Al$_{4}$HfZrC$_{5}$ (space group R3m), biaxially strained by +3% in the (0001) plane, cell otherwise fixed / optB88-vdW / density of states within about 0.4 eV of the Fermi level: 0.156 states/eV per atom
lithium perrhenate (space group Fd$\bar{3}$m) / DFT-r2SCAN / lowest optical phonon at the zone centre (negative if imaginary): 77.93 cm⁻¹
LuNi2Si2 (space group I4/mmm), -2% biaxial strain in the (001) plane / DFT-r2SCAN / lattice constant a: 3.812 Å / lattice constant c: 9.622 Å / density: 8.278 g/cm³ / mean distance to the nearest neighbour: 2.400 Å / shortest distance from Si to its first shell of neighbours: 2.265 Å / longest distance from Si to its first shell of neighbours: 2.365 Å
NbAlC$_{2}$ (space group P4/mmm) / PET-OMat-S (machine-learned potential) (remark: without LO-TO splitting) / highest zone-center phonon: 603 cm-1
ordered Cd$_{0.375}$Zn$_{0.625}$ (space group Pmm2) / DFT-PBEsol / lattice constant a: 2.874 Å / lattice constant b: 9.038 Å / lattice constant c: 5.215 Å / density: 8.141 g/cm³ / mean distance to the nearest neighbour: 2.760 Å
Cd$_{2}$ZnF$_{6}$ (space group Immm), at a pressure of 3 GPa / DFT-PBEsol (remark: doubtful) / hole mass (harmonic mean over directions): 3.313 m_e
ordered Ge$_{0.25}$Si$_{0.75}$O$_{2}$ (space group Cmmm), biaxially strained by +1.6% in the (001) plane, cell otherwise fixed / rev-vdW-DF2 / hole mass (harmonic mean over directions): 1.382 m_e
ordered In$_{0.25}$Ga$_{0.75}$Se$_{0.75}$S$_{0.25}$ (space group P3m1), at a pressure of 4 GPa / PBE+D3(BJ) / hole mass (harmonic mean over directions): 0.256 m_e
lithium zinc antimonide (space group P4/nmm) / PET-OMAD-S (machine-learned potential) (remark: without LO-TO splitting) / highest zone-center phonon: 262 cm-1
theta-aluminum oxide, sheared by +1.5% between the [010] and [100] axes / DFT (LDA) / hole mass (harmonic mean over directions): 3.912 m_e / energy relative to the unstrained cell: 0.794 meV/atom / shear stress: 1.829 GPa
ordered Ga$_{0.6}$Al$_{0.4}$Sb (space group R3m) / DFT-PBE (remark: without LO-TO splitting) / highest zone-center phonon: 314 cm-1
La$_{5}$Bi$_{3}$ (space group P6$_{3}$/mcm) / AM05 (remark: doubtful) / density of states within about 0.4 eV of the Fermi level: 1.034 states/eV per atom
MgCd$_{2}$CoO$_{4}$ (space group Cm) / DFT-PBEsol / volume: 13.7 Å³/atom
MnNi$_{3}$ (space group Pmmm) / DFT-PBE / volume: 11.5 Å³/atom [lab value: MnNi3 (Pm-3m): volume = 11.60 Å³/atom (diffraction)]
HfVS$_{4}$ (space group P$\bar{4}$m2) / DFT-PBEsol / formation energy: -0.91 eV/atom
molybdenum(VI) oxide (space group Pm$\bar{3}$m) / PET-MAD-S 1.6 (machine-learned potential) / volume: 13.6 Å³/atom [lab value: MoO3 (Pnma): volume = 12.68 Å³/atom (293 K, diffraction)]